First-principles data

Task: estimate the r2SCAN meta-GGA result for monoclinic Ni3In2Sb2 (C2/m).
Answer: electronic DOS in a window of about ±0.2 eV centered on the Fermi energy 0.388 states/eV per atom

Q: What does DFT (PBE) give for tetragonal BaTiO3 (P4mm) (under an applied pressure of 2.5 GPa) (remark: without LO-TO splitting)?
A: The highest optical phonon frequency at Γ is 542 cm⁻¹.
As measured, BaTiO3 (P4mm) at ambient pressure has a highest zone-centre phonon of 515 cm⁻¹ (single crystal, Raman).

Q: What does DFT (PBE) give for hexagonal FeNiGe (P63/mmc) (ε_biax = +1.6% in the (11-20) plane)?
A: The magnetic moment is 0.80 μ_B/atom.

Q: What does DFT (PBE) give for rhombohedral GeSi6C7 (R3m)?
A: The theoretical density is 3.592 g/cm³, the mean distance to the closest neighbouring atom is 1.901 Å, the unit-cell parameter a is 3.118 Å, the c-axis lattice parameter is 53.56 Å and the mean distance d_avg of the 4 nearest atoms from the Ge site is 1.953 Å.

Q: What does DFT (PBEsol) give for paraelectric LiTaO3?
A: The volume is 10.6 Å^3/atom.
Measurements on LiTaO3 (R3c) find a volume of 10.56 Å³/atom (diffraction).

Q: What does CHGNet 0.3.0 (machine-learned potential) give for K2NiF4-type Ba2PbO4?
A: The volume is 18.5 Å^3/atom.
Measurements on it find a volume of 17.53 Å³/atom (diffraction).

Q: What does MACE-MPA-0 (machine-learned potential) give for rhombohedral ordered Mg0.4Zn0.6S (R3m)?
A: The formation energy is -1.04 eV atom⁻¹.

Task: estimate the DFT (PBEsol) result for orthorhombic MnNiF4 (Cmmm) (ε_biax = -1% in the (001) plane).
Answer: unit-cell parameter a 6.606 Å, b-axis lattice constant 6.655 Å, c-axis lattice parameter 3.178 Å, theoretical density 4.508 g/cm³, mean distance to the closest neighbouring atom 2.007 Å and shortest bond length from Ni to its first coordination sphere 1.982 Å

Task: estimate the DFT (PBEsol) result for InBN2 (P3m1).
Answer: directionally averaged hole effective mass (harmonic mean) 0.342 m₀

Task: estimate the DFT-LDA result for tetragonal Ga3PSb2 (I4/mmm).
Answer: electronic DOS in a window of about ±0.2 eV centered on the Fermi energy 0.485 states/eV per atom

Q: What does DFT (PBE) give for monoclinic InGaPBi (Cm)?
A: The volume is 29.9 Å^3/atom.

Q: What does MACE-MPA-0 (machine-learned potential) give for orthorhombic Zr3SnO8 (Immm)?
A: The formation energy is -3.04 eV atom⁻¹.

Task: estimate the r²SCAN+D3(BJ) result for L21 AuAgZn2.
Answer: C44 65.47 GPa and ν (Hill average) 0.397

Q: What does SevenNet-0 (machine-learned potential) give for rhombohedral Mg2TiSiO6 (R3)?
A: The C44 is 71.07 GPa.

Task: estimate the DFT (PBE) result for hexagonal InGa2N3 (P63mc) (ε_biax = -1% in the (0001) plane).
Answer: electron effective mass m* 0.08 m₀

Q: What does r2SCAN meta-GGA give for a sheet of ZrSnS4?
A: The valence band maximum below the vacuum level is 6.86 eV.

Q: What does PET-OMAD-S (machine-learned potential) give for trigonal SnMoTe4 (P3m1) (remark: doubtful: it includes the strain energy of another functional's geometry)?
A: The formation energy is -0.01 eV atom⁻¹.

Q: What does DFT (PBE) give for MgZnO2 (Pmn21) (-2.4% uniaxial strain along [001])?
A: The computed smallest valence-to-conduction band gap at the same k-point is 1.712 eV.
As measured, MgZnO2 (alloy, P63mc) has a band gap of 4.5 eV (film).

Q: What does DFT (PBE) give for trigonal ordered Na1.5Li1.5P (P3m1)?
A: The lowest ω_opt(Γ) (< 0 if imaginary) is 64.97 cm⁻¹.

Q: What does PET-OMat-S (machine-learned potential) give for monoclinic WTi3Si2Ge2 (Pm) (ε_biax = -2.4% in the (001) plane)?
A: The volume is 15.0 Å^3/atom.

Task: estimate the DFT (PBEsol) result for orthorhombic ScNbO4 (Pmn21) (-2% strain applied along the [001] axis).
Answer: first-shell O bond distance (max.) 2.132 Å and mean strain normal to the load axis 0.526 %

Task: estimate the DFT-LDA result for rhombohedral ordered Zn3P0.5As1.5 (R-3m).
Answer: density of states at the Fermi level 0.176 states/eV per atom

Task: estimate the DFT-LDA result for rhombohedral YAlO3 (R32) (under an applied pressure of 4 GPa).
Answer: computed smallest valence-to-conduction band gap at the same k-point 4.210 eV

Task: estimate the DFT (PBEsol) result for a two-dimensional crystal of ordered Hf0.5Zr0.5S2 (+1.5% in-plane biaxial strain).
Answer: directionally averaged hole effective mass (harmonic mean) 0.248 m₀, E_strain 4.716 meV atom⁻¹ and mean in-plane 2D stress (positive = tensile) 1.362 N/m

Q: What does revPBE+D3(BJ) give for tetragonal RbCuO (I4/mmm) (I4/m before relaxation)?
A: The computed smallest valence-to-conduction band gap at the same k-point is 1.331 eV.

Task: estimate the rev-vdW-DF2 result for orthorhombic CuBiSeCl2 (Cmcm) (ε_biax = +1.6% in the (001) plane).
Answer: E_strain 1.193 meV atom⁻¹

Q: What does PBE+D4 give for CaCO3 (Pnma) (+1% uniaxial strain along [001])?
A: The computed bandgap is 4.68 eV.

Q: What does DFT (PBEsol) give for tetragonal ordered Hg0.5Zn0.5Te (P-4m2) (-0.75% strain applied along the [110] axis)?
A: The volume is 31.1 Å^3/atom.

Task: estimate the vdW-DF-cx result for TiO2(B) (C2/m) (-0.75% uniaxial strain along [010]) (remark: doubtful).
Answer: directionally averaged hole effective mass (harmonic mean) 3.876 m₀
When unstrained TiO2 (anatase, I41/amd) is measured, the hole mass is 0.8 m_e (298 K).

Task: estimate the DFT (PBE) result for AlInO3 (R3c) (at 5 GPa).
Answer: computed bandgap 2.39 eV

Q: What does MACE-MPA-0 (machine-learned potential) give for hexagonal Ba6GeN2Te (P-6m2)?
A: The C11 is 33.60 GPa, the C12 is 14.85 GPa, the C13 is -0.28 GPa, the C33 is 43.06 GPa and the C44 is -29.30 GPa.

Q: What does PET-OMAD-S (machine-learned potential) give for trigonal In2Al4NSb5 (P3m1)?
A: The lowest ω_opt(Γ) (< 0 if imaginary) is -204.6 cm⁻¹.